Crystal & Symmetry & Case & measured & Theory & Volume [Å³ per atom] \\
\hline
TlFeGaF$_6$ & P4$_2$nm, no. 102 & - & - & PBE+U & 15.3 \\
Al$_3$P$_2$As & P3m1, no. 156 & -1.5% [0001] uniaxial strain & - & LDA & 20.6 \\
ordered Hf$_{0.4}$Zr$_{0.6}$O$_2$ & R$\bar{3}$m, no. 166 & - & - & MACE-MPA-0 (machine-learned potential) & 11.2 \\
ZnTe & P6$_3$mc, no. 186 & - & ZnTe (F-43m): volume = 28.08 Å³/atom (diffraction) & GGA-PBE & 29.8 \\